DFT results

hexagonal Fe1 Ga5 Y3 (P-62m) / HISS (remark: doubtful) / cell volume per atom: 20 Å3/atom
tetragonal Ag1 Bi1 O1 Se1 (P4/nmm) / SevenNet-l3i5 (machine-learned potential) / elastic stiffness constant C44: 11.56 GPa / Poisson's ratio from the Hill-averaged bulk and shear moduli: 0.367 / longitudinal wave velocity of the polycrystalline aggregate: 3.344 km s⁻¹ / polycrystalline transverse sound velocity: 1.533 km s⁻¹ / Debye temperature derived from elastic moduli: 191.0 K
trigonal Au1 Pd1 S4 V2 (P312), uniaxial strain ε = +0.5% along [0001] / r²SCAN / DOS within ~0.4 eV of E_F: 0.458 states/eV per atom / E(ε) − E(0): 0.487 meV per atom / uniaxial normal stress (compression negative): 1.824 GPa
trigonal Al4 As1 Bi5 Ga2 (P3m1) / r²SCAN / calculated density: 6.205 g/cm^3 / mean nearest-neighbour distance: 2.675 Å / lattice parameter a: 4.420 Å / c-axis length: 21.63 Å / ⟨d⟩ from the Bi site to its 4 NNs: 2.730 Å
stannite Cu2ZnSiTe4 (I-42m), (110) plane strained biaxially by -3% / evGW0@r²SCAN / calculated band-gap energy: 0.5 eV; vs expt.: unstrained Cu2ZnSiTe4 (tetragonal, I-42m): band gap = 1.47 eV
Li3CuCl6 (R3) / HSE06 / calculated band-gap energy: 1.5 eV
triple perovskite barium nickel niobate, uniaxial strain ε = -1.5% along [11-20] / r²SCAN / net magnetic moment μ: 0.1 μB/atom; vs expt.: unstrained Ba3NiNb2O9 (P-3m1): saturation moment per atom = 0.1467 μB (polycrystal, in a saturating field, 1.4 K, high-field DC magnetization)
δ-molybdenum mononitride (P6_3mc) / PET-OMat-S (machine-learned potential) / formation enthalpy: -0.5 eV atom⁻¹; vs expt.: MoN (phase not stated): formation enthalpy = -17 kcal/mol
LaPdIn2Si (I4mm) / GGA-PBEsol / DOS within ~0.2 eV of E_F: 0.294 states/eV per atom
tetragonal Mo1 N4 Zr4 (I4/m) / GGA-PBEsol / DOS within ~0.2 eV of E_F: 0.234 states/eV per atom
LaZr7Si8 (Cm) / GGA-PBEsol / formation enthalpy: -0.9 eV atom⁻¹
tetragonal Ca5 Pt2 Sn1 (I4/mcm) / GGA-PBEsol / formation enthalpy: -0.8 eV atom⁻¹
ZrVMo2N4 (P3m1) / PBEsol+DMFT / largest persistent d-electron local moment in the paramagnet: 0.448 μ_B / maximum instantaneous local moment of a d shell: 1.772 μ_B / QP mass enhancement: 1.381
orthorhombic CH4N2Se (Pmc2_1), +3.6% shear, axes [100] and [001] / rVV10 (remark: doubtful) / hole eff. mass (directional harmonic avg.): 1.044 mₑ
Lu2Al3P3S3 (Pmm2) / GGA-PBEsol / electron effective mass m*: 0.41 mₑ
Ba2TlVO6 (R-3) / HSE06 (remark: doubtful: the cell is unstable against strain in DFT) / G_VRH: 69.82 GPa / E_VRH: 181.2 GPa / elastic stiffness constant C11: 243.3 GPa / elastic stiffness constant C12: 102.9 GPa / elastic stiffness constant C13: 101.1 GPa / elastic stiffness constant C33: 245.0 GPa